hexagonal GaTi6As [P-6m2, hexagonal], +1% biaxial strain parallel to (0001) | DFT (LDA) | electronic DOS in a window of about ±0.2 eV centered on the Fermi energy 0.926 states/eV per atom
tetragonal NbTiSr2O6 [P4/mmm, tetragonal], +1.6% biaxial strain parallel to (100) | DFT-PBEsol | electronic DOS in a window of about ±0.2 eV centered on the Fermi energy 0.206 states/eV per atom
Co3PtSi4 [R3] | DFT-PBE | electronic DOS in a window of about ±0.2 eV centered on the Fermi energy 0.431 states/eV per atom | G_Hill 81.59 GPa | VRH Young's modulus 217.2 GPa | elastic tensor component C11 321.6 GPa | elastic tensor component C12 157.3 GPa | elastic tensor component C13 155.7 GPa
tetragonal Sn2YTlO6 [I-42m, tetragonal] | DFT-PBEsol | electronic DOS in a window of about ±0.2 eV centered on the Fermi energy 0.026 states/eV per atom
rhombohedral ScGdTe2 [R-3m, rhombohedral] | DFT-PBE (remark: doubtful) | electronic DOS in a window of about ±0.2 eV centered on the Fermi energy 1.012 states/eV per atom | DOS spin polarization near E_F -44.39 %
hexagonal ZrWS4 [P-6m2, hexagonal] | DFT (r2SCAN) (remark: doubtful: the k-mesh, or the interpolation on it, may be too coarse) | electronic DOS in a window of about ±0.2 eV centered on the Fermi energy 0.159 states/eV per atom
hexagonal ReSSe [P-6m2, hexagonal] | DFT-PBEsol | electronic DOS in a window of about ±0.2 eV centered on the Fermi energy 0.863 states/eV per atom
orthorhombic NbTaAsP [Imm2, orthorhombic], +2.25% shear, axes [001] and [010] | rev-vdW-DF2 (remark: doubtful) | electronic DOS in a window of about ±0.2 eV centered on the Fermi energy 0.142 states/eV per atom
trigonal Al2LaGe2 [P-3m1, trigonal], +1.5% biaxial strain in (0001), no Poisson relaxation | DFT-PBE | electronic DOS in a window of about ±0.2 eV centered on the Fermi energy 0.363 states/eV per atom | strain energy 4.462 meV per atom | average in-plane normal stress (+ tensile, − compressive) 1.986 GPa
L10 FeNi [P4/mmm, tetragonal] | DFT-PBEsol | electronic DOS in a window of about ±0.2 eV centered on the Fermi energy 0.636 states/eV per atom | Fermi-surface average of v_F 4.565 10⁵ m/s | DOS spin polarization near E_F -31.71 % | largest single-site spin moment (m_max) 2.533 Bohr magnetons; vs experiment: FeNi (alloy, Fm-3m): ordered moment 2.6 μB (for Fe, neutron diffuse scattering)
rhombohedral Ti2CN [R-3m, rhombohedral], P = 10 GPa | DFT-PBEsol | electronic DOS in a window of about ±0.2 eV centered on the Fermi energy 0.310 states/eV per atom | Fermi-surface average of v_F 6.326 10⁵ m/s
rhombohedral GaAuTe2 [R3m, rhombohedral], keeping the AuInTe2 lattice | PW91 (remark: doubtful) | electronic DOS in a window of about ±0.2 eV centered on the Fermi energy 0.254 states/eV per atom